Calculated properties

r2SCAN+rVV10 predicts that monoclinic Sn<sub>2</sub>ZrS<sub>6</sub> (space group C2/m, No. 12) has a ρ<sub>calc</sub> of 4.15 g/cc, an energy relative to the most stable decomposition products of 44 meV per atom and a cohesive energy E<sub>c</sub> of 4.39 eV per atom. r2SCAN+rVV10 predicts that orthorhombic ZrLu<sub>2</sub>Sb<sub>2</sub> (space group Pnma, No. 62) has a formation energy per atom of -0.88 eV per atom. r2SCAN+rVV10 predicts that rhombohedral barium nitride (Ba<sub>3</sub>N<sub>2</sub>) (space group R-3c, No. 167) has a mean atomic volume of 26.0 Å3/atom. DFT-HSE06 predicts that tetragonal Al<sub>2</sub>CTe (space group I-42d, No. 122) has a calculated E<sub>g</sub> of 1.37 eV. a learned potential, harmonic, on a structure that the potential relaxed and DFT didn't predicts that rhombohedral TiHfN<sub>2</sub> (space group R-3m, No. 166) has a MLIP-predicted lowest ω<sub>opt</sub>(Γ) (< 0 if imaginary) of 177 cm^-1, a highest zone-centre mode wavenumber from an ML force field neglecting LO/TO splitting of 568 cm^-1, a lowest cell-doubling zone-boundary phonon frequency (MLIP, imaginary modes shown as negative) of 97 cm^-1, an imaginary soft-mode frequency from an ML potential (most negative value, 0 if none) of 0 cm^-1, a maximum phonon frequency (machine-learning potential) of 580 cm^-1 and a MLIP-predicted mean phonon wavenumber of 364 cm^-1. DFT-r2SCAN gives beta-ZnPd (space group P4/mmm, No. 123) a calculated E<sub>g</sub> of 0.00 eV. DD-r2SCANH with spin-orbit coupling gives Cs2CaTe2 (space group Ibam) a calculated E<sub>g</sub> of 4.00 eV. r2SCAN+rVV10 predicts that monoclinic Hf<sub>2</sub>Sb<sub>3</sub>Te (space group Cm, No. 8) has a mean atomic volume of 24.6 Å3/atom. DFT-HSE06 gives tetragonal Ga<sub>2</sub>ZnGeN<sub>4</sub> (space group I-42m, No. 121) a formation energy per atom of -0.40 eV per atom. r2SCAN+rVV10 gives monoclinic aluminum iodide (AlI<sub>3</sub>) (space group P2<sub>1</sub>/c, No. 14) (window: 120 400) a dominant Raman peak position (120–400 cm⁻¹ window) of 146 cm^-1, a Raman efficiency of the most intense line between 120 and 400 cm⁻¹ of 728.9 10⁻⁹ per cm and steradian, a total Raman scattering efficiency in the 120–400 cm⁻¹ range (excluding LO modes) of 783.6 10⁻⁹ per cm and steradian, a fraction of the full spectrum's integrated Raman intensity due to the strongest line from 120 to 400 cm⁻¹ of 35 % and a frequency of the highest optical mode at q = 0 neglecting LO–TO splitting of 408 cm^-1. DFT-r2SCAN gives orthorhombic BeGeN<sub>2</sub> (space group Cmmm, No. 65) an average electron effective mass of 0.32 m_e. r2SCAN+rVV10 gives rhombohedral indium monotelluride (InTe) (space group R3m, No. 160) a mean atomic volume of 35.8 Å3/atom. As measured, InTe (Fm-3m) has a volume of 29.22 Å³/atom (diffraction).